Calculated properties

When trigonal PtNiCuAl3 in P3m1, no. 156 is calculated with MACE-MPA-0 (machine-learned potential) (remark: without LO-TO splitting), the highest-frequency Γ mode without LO–TO splitting is 316 cm⁻¹.
We ran WC on rocksalt ScS (biaxial ε∥ = +2%, (001) plane) (remark: without LO-TO splitting) and found that its highest-frequency Γ mode without LO–TO splitting is 334 cm⁻¹.
When rock-salt LaAs in Fm-3m (-3.6% biaxial strain in the (001) plane) is calculated with PBE+D3(BJ) (remark: without LO-TO splitting), the highest-frequency Γ mode without LO–TO splitting is 179 cm⁻¹.
When TiSiC2 in R3m is calculated with DFT (PBEsol) (remark: without LO-TO splitting), the highest-frequency Γ mode without LO–TO splitting is 753 cm⁻¹.
When tetragonal Ca2ZrTiO6 in P4mm, no. 99 is calculated with DFT (PBEsol) (remark: without LO-TO splitting), the highest-frequency Γ mode without LO–TO splitting is 822 cm⁻¹.
When tetragonal LaGe2TaO8 in I-4m2, no. 119 (in the LaSi2TaO8 lattice) is calculated with DFT (PBE) (remark: without LO-TO splitting), the highest-frequency Γ mode without LO–TO splitting is 914 cm⁻¹.
We ran PET-OMat-S (machine-learned potential) on monoclinic Co2InSb in P21, no. 4 (remark: without LO-TO splitting) and found that its highest-frequency Γ mode without LO–TO splitting is 235 cm⁻¹.
When CuAu-I ordered InGaAs2 in P-4m2 is calculated with vdW-DF-C09 (remark: without LO-TO splitting), the highest-frequency Γ mode without LO–TO splitting is 237 cm⁻¹.
When In2GaAlN4 in Pm is calculated with PET-OMat-S (machine-learned potential) (remark: without LO-TO splitting), the highest-frequency Γ mode without LO–TO splitting is 677 cm⁻¹.
We ran DFT (r2SCAN) on cubic TaMoW2 in F-43m, no. 216 (remark: without LO-TO splitting) and found that its highest-frequency Γ mode without LO–TO splitting is 233 cm⁻¹.
When orthorhombic BeIBr in Ima2, no. 46 is calculated with PBE+D3(BJ) (remark: without LO-TO splitting), the highest-frequency Γ mode without LO–TO splitting is 547 cm⁻¹.
We ran MACE-MPA-0 (machine-learned potential) on YLuAl2O6 in R3 (remark: without LO-TO splitting) and found that its highest-frequency Γ mode without LO–TO splitting is 746 cm⁻¹.
We ran GFN1-xTB (tight binding) on rhombohedral ordered AlP0.5As0.5 in R3m, no. 160 (biaxial ε∥ = +1.2%, (0001) plane) (remark: without LO-TO splitting) and found that its highest-frequency Γ mode without LO–TO splitting is 389 cm⁻¹.
We ran DFT (PBE) on pyrargyrite (Ag3SbS3) in R3c, no. 161 (at p = 1.5 GPa) (remark: without LO-TO splitting) and found that its highest-frequency Γ mode without LO–TO splitting is 323 cm⁻¹. In the lab, Ag3SbS3 (R3c) at ambient pressure shows a highest zone-centre phonon of 322 cm⁻¹ (powder, 77 K, infrared absorption).
We ran DFT (PBEsol) on tetragonal AlIn2GaAs4 in P-42m, no. 111 (remark: without LO-TO splitting) and found that its highest-frequency Γ mode without LO–TO splitting is 335 cm⁻¹.
When trigonal GaGe2SbTe5 in P3m1, no. 156 is calculated with rVV10 (remark: without LO-TO splitting), the highest-frequency Γ mode without LO–TO splitting is 160 cm⁻¹.